| Compound | Symmetry | Case | Theory | Remark | Result | observed |
|---|---|---|---|---|---|---|
| TaAl5 | R-3c | +2.25% uniaxial strain along [0001] | DFT-LDA | - | DOS within ~0.4 eV of E_F 0.300 states/eV per atom; uniaxial tensile stress (negative in compression) 5.169 GPa | - |
| PbHfO3 | Pm-3m | on the lattice of PbRuO3 | r2SCAN meta-GGA | - | computed lowest direct bandgap 2.944 eV | unstrained PbHfO3 (perovskite, Pbam): band gap = 3.4 eV (optical measurement) |
| MoZrSiGe | P4/mmm, tetragonal | - | PET-OMAD-S (machine-learned potential) | - | shear modulus (VRH average) 35.50 GPa; E_VRH 98.84 GPa | - |
| SnSSe | - | nanosheet, uniaxially strained in-plane by +2.25%, normal to a shortest lattice vector | HSE06@PBE | - | electron affinity (EA) 5.24 eV | - |
| HInO2 | Pnnm, orthorhombic | - | DFT-LDA | - | total-energy difference E − E_Pmn21 0.21 meV atom⁻¹ | - |
| Zn5SSe2Te2 | Imm2 | - | DFT-LDA | - | atomic volume 23.3 A^3/atom | - |
| TiSnBa2O6 | Fm-3m, cubic | - | DFT (PBE) | - | atomic volume 13.7 A^3/atom | - |
| In2GaYN4 | Pm | -2% uniaxial strain along [001] | GW (G0W0@PBE) | - | computed E_g 1.19 eV | - |
| SnSi2O6 | C2, monoclinic | -1% [001] uniaxial strain | rev-vdW-DF2 | - | atomic volume 13.7 A^3/atom | - |
| ordered ZnS0.5Se0.5 | P-4m2, tetragonal | - | PET-OMAD-S (machine-learned potential) | - | atomic volume 20.7 A^3/atom | - |
| TiSi | Cmmm | -0.8% uniaxial strain along [001] | DFT (PBE) | - | DOS within ~0.2 eV of E_F 0.605 states/eV per atom; strain energy 0.429 meV atom⁻¹; uniaxial tensile stress (negative in compression) -1.345 GPa | - |
| InCuPI | I212121, orthorhombic | applied [010]–[001] shear of +1.5% | revPBE | doubtful: the differences between the cells may be largely numerical noise or rounding | effective mass of electrons 0.07 m_e | - |
| B20 CoSi | P213, cubic | - | vdW-DF | - | atomic volume 11.4 A^3/atom | - |
| cubic Co3O4 | - | +3% biaxial strain parallel to (001) | DFT (PBE) | doubtful | D_calc 6.123 g/cm3; average nearest-neighbor distance ⟨d_NN⟩ 1.897 angstrom; shortest bond length from O to its first coordination sphere 1.887 angstrom; distance from O to its farthest first-shell neighbor 1.952 angstrom; ε_⊥ (normal to the (001) plane) -5.007 % | unstrained Co3O4 (spinel, Fd-3m): density = 6.07 g/cm³ |
| YFe2Si2 | I4/mmm | +1% biaxial strain in the (001) plane | DFT (PBEsol) | - | ε_⊥ (normal to the (001) plane) -0.960 % | - |
| cubic K2SnCl6 | Fm-3m | +2.25% biaxial strain in the (001) plane, other dimensions held | DFT-LDA | - | computed lowest direct bandgap 2.177 eV | - |